Calculated properties

rhombohedral C₂BiSbO₆ in R3m by optPBE-vdW → V/N 13.8 Å^3/atom
orthorhombic AgAuCuSbS₄ in P222 by HSE06 → V/N 30.0 Å^3/atom
wurtzite ZnTe in P63mc by DD-RSH-CAM → calculated bandgap energy 2.51 eV; vs lab value: ZnTe (P63mc): band gap = 2.3 eV (nanostructure, micro-photoluminescence of single nanowires at room temperature)
orthorhombic BaSr₂FeO₅ in Immm by HSE06 → V/N 14.8 Å^3/atom
Nb5Fe in P4/mmm, +1.6% biaxial strain in the (001) plane, other dimensions held by LDA → density of states within about 0.2 eV of the Fermi energy 0.984 states/eV per atom, spin polarization near EF 1.82 %, maximum spin magnetic moment on a single atom 0.699 Bohr magnetons, strain energy Es 11.51 meV atom⁻¹, avg. in-plane stress (+ = tension) 6.865 GPa
Pb2HfOS3 in Immm by MS1 → formation enthalpy -1.26 eV atom⁻¹
monoclinic NaO in C2/m by HISS → V/N 13.5 Å^3/atom; vs lab value: NaO (P-62m): volume = 12.40 Å³/atom (diffraction)
tetragonal SrZnPd₂Ga in I4̄m2 by r2SCAN+rVV10 → V/N 19.9 Å^3/atom
PbSi3Ge4 in Pm by PBEsol (remark: without LO-TO splitting) → highest Γ-point phonon frequency 446 1/cm
monoclinic YScAl₂N₄ in C2/m by r2SCAN+D3(BJ)-ATM → calculated smallest direct gap 2.098 eV
tetragonal HfZrAu₂ in P4mm by r2SCAN+SOC → density of states within about 0.2 eV of the Fermi energy 0.498 states/eV per atom, mean Fermi speed 4.639 10⁵ m/s
trigonal Cu₂ZrP₂ in P3̄m1 by TPSS (remark: doubtful: it includes the strain energy of another functional's geometry) → formation enthalpy -0.65 eV atom⁻¹
monoclinic SnMoTe₄ in Cm by optPBE-vdW → V/N 30.1 Å^3/atom
TiTaW2 in F-43m by PBEsol → formation enthalpy -0.04 eV atom⁻¹
hexagonal Ir₂B₃ in P6₃/mmc by PET-OMat-S (machine-learned potential) → G_Hill 74.50 GPa, aggregate Young's modulus Y (VRH) 205.0 GPa, second-order elastic constant C11 298.2 GPa, second-order elastic constant C12 210.7 GPa, second-order elastic constant C13 263.0 GPa, second-order elastic constant C33 584.1 GPa
orthorhombic HfZr₂Ti₃Nb₃Ga₃ in Cmm2 by r2SCAN → density of states within about 0.4 eV of the Fermi energy 1.026 states/eV per atom, highest zone-center phonon frequency of the computed cell 242.2 1/cm, mixing enthalpy with respect to P4mm HfTiNbGa and P4mm ZrTiNbGa 0.324 meV atom⁻¹